When luzonite-type InGa3P4 in P-43m is calculated with r²SCAN, the theoretical Kane energy at the minimum direct band gap is 7.20 eV. When CuTiF6 in P-1 is calculated with r²SCAN+U, the rigidity modulus is 17.6 GPa and the Young modulus is 42.1 GPa. When BaF4Sr in P4/mmm is calculated with r²SCAN, quasi-harmonic to first order, the mean linear thermal expansion coefficient at 300 K from r2SCAN is 18.8 ×10⁻⁶ K⁻¹, the average Grüneisen parameter at 300 K (r2SCAN) is 1.73 and the r2SCAN thermal pressure coefficient at 300 K is 3.64 MPa/K. We ran r²SCAN+U on HMoO2 in P2_1/m and found that its lowest Γ-point optical phonon frequency across both magnetic orders is 133 cm⁻¹ and its spin-phonon frequency shift Δω at Γ is 75 cm⁻¹. When NSiTi2 in P6_3/mmc (spin-orbit: if heavy) is calculated with r²SCAN, the r2SCAN electron-phonon resistivity at 300 K in the lowest-resistivity direction, including any SOC correction is 9.59 micro-ohm cm, the resistivity anisotropy ρ_max/ρ_min (r2SCAN, with any spin-orbit correction) is 4.52, the r2SCAN Ziman electron-phonon resistivity at 77 K, SOC-corrected where applicable is 1.14 micro-ohm cm, the r2SCAN phonon-limited temperature coefficient of resistivity α at 300 K with any correction for spin-orbit coupling is 0.434 % per K, the τ_Drude(300 K) is 15.5 fs and the Drude plasma frequency calculated with r2SCAN is 4.94 eV. When Au4S3Tl2 in Pmmn is calculated with r²SCAN, the atomic volume is 25 Å3/atom. As measured, it has a volume of 23.30 Å³/atom (diffraction). We ran r²SCAN on Al2HfZn in P4/mmm and found that its vF (rms) is 9.57 10⁵ m/s, its ωp (E ∥ a) is 5.72 eV, its intraband plasma frequency for b-axis polarisation is 5.72 eV and its Drude plasma frequency for E ∥ c is 6.13 eV. We ran r²SCAN, for the best-conducting or the mean polarisation on Al3Ni4Si5 in P-43m and found that its lowest plasmon energy for the most conductive or the average polarisation is 1.81 eV. We ran PBEsol on Ca3IrLa in P4/mmm and found that its ρ is 4.25 g/cm^3, its formation energy with respect to competing phases is 38 meV atom⁻¹ and its N(EF) is 0.66 per eV per atom. We ran r²SCAN on ZrPdPt2 in P4/mmm and found that its atomic volume is 16 Å3/atom. We ran r²SCAN on CN3Ti4 in R-3m and found that its bulk modulus is 288 GPa. When the (110) surface plane of monoclinic As2Zn is calculated with r²SCAN, the surface energy σ is 0.5 J m-2. We ran r²SCAN on Cu2DyGa3 in P6/mmm and found that its bulk resistivity at room temperature is 17 micro-ohm cm. We ran r²SCAN on the (0001) surface plane of Li3Lu4Na3O9 in R3m and found that its surface energy σ is 0.3 J m-2. We ran r²SCAN on HfPd8 in I4/mmm and found that its formation energy per atom is -0.5 eV atom⁻¹. We ran r²SCANh on Ga2InN3 in Cc and found that its theoretical Eg is 1.8 eV.